Computed values

rhombohedral BAl3AsSb3 (space group R3m, No. 160) was studied in PET-OMAD-S (machine-learned potential), where its elastic constant C44 equals 29.93 GPa, its Poisson's ratio (Hill average) equals 0.275, its Vickers hardness (empirical estimate) equals 4.910 GPa, its longitudinal speed of sound in a polycrystal equals 4.835 km/s, its transverse speed of sound in a polycrystal equals 2.692 km/s and its elastic Debye temperature equals 306.8 K. hexagonal AgCuGa2O4 (space group P-6m2, No. 187) (biaxially strained by -3.6% in the (0001) plane) was studied in LDA+U, where its lowest optical phonon at the zone centre (negative if imaginary) equals 39.74 cm⁻¹. tetragonal NaRbK2OI2 (space group I4mm, No. 107) was studied in r2SCAN (remark: doubtful), where its hole mass (harmonic mean over directions) equals 1.762 m_e. orthorhombic HfTaNiSi3 (space group Amm2, No. 38) was studied in MACE-MPA-0 (machine-learned potential), where its shear modulus (Hill average) equals 69.41 GPa, its Young's modulus (Hill average) equals 179.6 GPa, its Poisson's ratio (Hill average) equals 0.293, its longitudinal speed of sound in a polycrystal equals 5.083 km/s, its transverse speed of sound in a polycrystal equals 2.748 km/s and its elastic Debye temperature equals 369.2 K. monoclinic Si2O3 (space group P2_1/c, No. 14) was studied in MACE-MPA-0 (machine-learned potential), where its volume equals 13.1 Å³ per atom. orthorhombic InTaO4 (space group Cmmm, No. 65) (+3% [010]/[100] shear strain) was studied in r²SCAN+D3(BJ)-ATM, where its energy relative to the unstrained cell equals 1.006 meV/atom and its shear stress equals 0.879 GPa. orthorhombic Pb2CdS3 (space group Immm, No. 71) (biaxially strained by +3% in the (001) plane) was studied in r2SCAN, where its volume equals 25.5 Å³ per atom. Within SevenNet-l3i5 (machine-learned potential), rhombohedral Ag3Sn4 (space group R-3m, No. 166) is found to have a volume of 24.9 Å³ per atom. Within r²SCAN+SOC, A15 Nb3Sb (biaxially strained by +1.2% in the (110) plane) is found to have a theoretical band gap of 0.00 eV. Experimentally, unstrained Nb3Sb (Pm-3n) has a band gap of 0 eV (a metal, no gap). tetragonal CaHfPt2Sn (space group I-4m2, No. 119) (same cell size and shape as CaTiPt2Sn) was studied in HSE06, where its density of states within about 0.2 eV of the Fermi level equals 0.463 states/eV per atom. Within WC, hexagonal CuSnBi (space group P6_3mc, No. 186) (P = 2 GPa) is found to have a volume of 23.2 Å³ per atom. hexagonal ZrCu2Ge (space group P6_3/mmc, No. 194) was studied in HSE06, where its theoretical band gap equals 0.00 eV.